First-principles data

Q: What does r2SCAN+rVV10 give for Ni2SbTe2 in #166?
A: The magnetic moment is 0.00 μB per atom.

Q: What does DFT-PBEsol give for Cs2NaRhF6 in #225?
A: The strongest Raman line above 50 cm⁻¹ is 200 cm⁻¹, the scattering efficiency of the strongest Raman line above 50 cm⁻¹ is 74.4 10⁻⁹ per cm and steradian, the scattering efficiency of all the Raman lines above 50 cm⁻¹, longitudinal ones aside is 162.4 10⁻⁹ per cm and steradian, the share of the strongest Raman line in the area of all above 50 cm⁻¹, longitudinal ones aside is 46 % and the highest vibration at Γ, without the longitudinal shift is 510 cm⁻¹.

In experiments on ZrIrSb (F-43m), the optical gap is 1.9 eV (diffuse reflectance).
Task: estimate the DD-r2SCANH with spin-orbit coupling result for half-Heusler ZrIrSb.
Answer: theoretical band gap 1.85 eV

Task: estimate the r2SCAN+rVV10 result for Tl2Hg3Se4 in #15.
Answer: static dielectric constant 22.5

Task: estimate the r2SCAN+rVV10 result for BaSrNH in #166.
Answer: volume 21.4 Å³ per atom

Q: What does DFT-r2SCAN give for DyHgSn in #194?
A: The volume is 25.7 Å³ per atom.

Task: estimate the r2SCAN, averaged at 300 K result for double perovskite Ba2YSbO6.
Answer: mean hole mass 2.19 mₑ

Task: estimate the r2SCAN+rVV10 result for scandium carbodiimide in #12.
Answer: static dielectric constant 10.9

Q: What does r2SCAN+rVV10 give for AlCrTe2 in #122?
A: The density is 4.65 g/cm³, the energy above competing phases is 162 meV/atom and the cohesive energy is 3.42 eV/atom.

Q: What does DFT-r2SCAN give for Li3Sc(BO3)2 in #14 (remark: without LO-TO splitting)?
A: The highest zone-center phonon is 1373 cm⁻¹.

Q: What does r2SCAN with independent particles and HSE06's gap, where absorption reaches 1 per μm give for rhombohedral barium titanate (remark: by direct transitions alone, 0.37 eV above the indirect gap)?
A: The photon energy at which absorption reaches 1 per μm is 4.33 eV.

Q: What does DFT-HSE06 give for TlIn3I4 in #25?
A: The theoretical least direct gap is 1.78 eV.

Q: What does PBEsol, Reuss's bound at 300 K give for La4Ge3 in #220?
A: The Reuss bulk modulus at 300 K by PBEsol is 52.2 GPa.

Task: estimate the DFT-HSE06 result for RbBe2F5 in P321.
Answer: theoretical band gap 9.49 eV

Task: estimate the r2SCAN+rVV10 result for KNaSe in #129.
Answer: lowest optical vibration 83 cm⁻¹, highest vibration at Γ, with the longitudinal shift 232 cm⁻¹ and frequency of K in step with its own copies 105 cm⁻¹

Task: estimate the DFT-r2SCAN result for NaBeBN2 in Fmmm.
Answer: static dielectric constant 7.6

Q: What does Boltzmann equation in PET-MAD, on a structure that the potential relaxed and DFT didn't give for Li2GeMoN4 in #31 (temperature: 300)?
A: The mean lattice thermal conductivity at 300 K by the Boltzmann equation in a learned potential is 29.36 W/(m K), the lattice thermal conductivity in its best direction at 300 K by the Boltzmann equation in a learned potential is 48.35 W/(m K), the lattice thermal conductivity in its worst direction at 300 K by the Boltzmann equation in a learned potential is 13.52 W/(m K), the ratio of the best direction's lattice thermal conductivity to the worst's at 300 K by the Boltzmann equation in a learned potential is 3.58, the mean lattice thermal conductivity with one isotope of each element at 300 K by the Boltzmann equation in a learned potential is 32.64 W/(m K) and the mean width of the phonons, as a share of their frequency, at 300 K by the Boltzmann equation in a learned potential is 0.7 %.

In the lab, Y2O2S (P-3m1) shows a band gap of 4.7 eV.
Task: estimate the DFT-HSE06 result for hexagonal yttrium oxysulfide in #164.
Answer: theoretical band gap 4.11 eV

Q: What does r2SCAN+rVV10 give for Pt3C2O2 in #162?
A: The formation energy is -0.28 eV per atom.

Task: estimate the r2SCAN+rVV10 result for TlSrBiCl6 in #44.
Answer: theoretical band gap 2.99 eV

Task: estimate the DFT-r2SCAN result for Rb3Pd2CuTe2 in #8 (nonmagnetic calculation).
Answer: formation energy -0.64 eV per atom

Q: What does r2SCAN+rVV10 give for RbFeSe2 in #119?
A: The magnetic moment is 0.00 μB per atom.

Task: estimate the DFT-HSE06 result for K2PdP2 in #63.
Answer: theoretical band gap 0.00 eV

Task: estimate the r2SCAN+rVV10 result for RaCuSeF in #129.
Answer: theoretical band gap 1.61 eV

Q: What does r2SCAN+rVV10 give for LuMoN3 in Pna21?
A: The theoretical band gap is 1.37 eV.

Task: estimate the DFT-r2SCAN result for ScCo2Si2 in I4/mmm.
Answer: phonon-limited resistivity at 300 K along the best direction in r2SCAN 9.05 μΩ cm, ratio of the highest to the lowest resistivity by direction in r2SCAN 2.09, phonon-limited resistivity at 77 K by Ziman's formula 1.39 μΩ cm, rise of the phonon-limited resistivity with temperature at 300 K in r2SCAN 0.402 % per K, Drude lifetime of the electrons at 300 K in r2SCAN 20.5 fs and plasma energy in r2SCAN 4.15 eV

Q: What does DFT-r2SCAN give for RbIrO3 in #63?
A: The largest atomic moment is 0.31 μB, the magnetisation is 0.01 T, the size of the spin polarisation at Fermi level is 5 % and the lead of parallel spins over the best other order is -13 meV per magnetic atom.

Q: What does r2SCAN+rVV10 give for LuYSb2 in #123?
A: The formation energy is -1.30 eV per atom.

Task: estimate the r2SCAN, from the optical spectrum result for CaCd2 in #74.
Answer: plasma energy of the free electrons 4.82 eV

Task: estimate the r2SCAN+rVV10 result for LuCuAl in #189.
Answer: density 8.31 g/cm³, energy above competing phases -71 meV/atom, cohesive energy 4.65 eV/atom and states at Fermi level 0.54 per eV per atom

Task: estimate the DFT-HSE06 result for Be2AlF7 in P21.
Answer: theoretical band gap 10.65 eV

Task: estimate the DFT-HSE06 result for Sr2Hg2PbBi in P3m1.
Answer: formation energy -0.56 eV per atom